First-principles data

When CaBiS2Cl (#12) is calculated with DD-RSH-CAM+SOC, the calculated lowest direct bandgap is 2.967 eV.
When Na2SiTeO6 (#146) is calculated with vdW-DF3-opt1, the calculated lowest direct bandgap is 3.086 eV.
In the lab, unstrained PbO (P4/nmm) shows a smallest direct gap of 2.84 eV (300 K, optical absorption). We ran HSE06 hybrid DFT on PbO (Imm2) (+0.8% biaxial strain in the (001) plane) and found that its calculated lowest direct bandgap is 2.450 eV.
We ran HSE06 hybrid DFT on CoPS (Pmn21) (-1% uniaxial strain along [100]) and found that its calculated lowest direct bandgap is 1.788 eV, its elastic strain energy is 1.063 meV/atom and its σ_uniaxial (tensile > 0) is -2.545 GPa.
We ran HSE06+D3 on PH2F3 (#63) (under 1 GPa pressure) and found that its calculated lowest direct bandgap is 8.492 eV.
When KBrF6 (#166) is calculated with DFT-LDA, the calculated lowest direct bandgap is 3.423 eV.
We ran DFT (PBEsol) on K2TlCl3 (#71) (+1.5% (100) biaxial strain) and found that its calculated lowest direct bandgap is 3.856 eV.
When Sr3Al2As4 (#15) is calculated with HSE06 hybrid DFT, the calculated lowest direct bandgap is 1.813 eV.
We ran DFT (PBEsol) on Ga2Al3As3Sb2 (#44) (-1.5% (001) biaxial strain) and found that its calculated lowest direct bandgap is 0.678 eV.
When Al5As3Sb2 (#160) is calculated with DFT-LDA, the calculated lowest direct bandgap is 0.541 eV.
We ran HSEsol on GeSiO4 (#65) (under 4 GPa pressure) and found that its calculated lowest direct bandgap is 5.388 eV.
We ran HSE06 hybrid DFT on Y4Se3O4 (Amm2) (on the lattice of La4Se3O4) (remark: doubtful: the k-mesh, or the interpolation on it, may be too coarse) and found that its calculated lowest direct bandgap is 1.375 eV.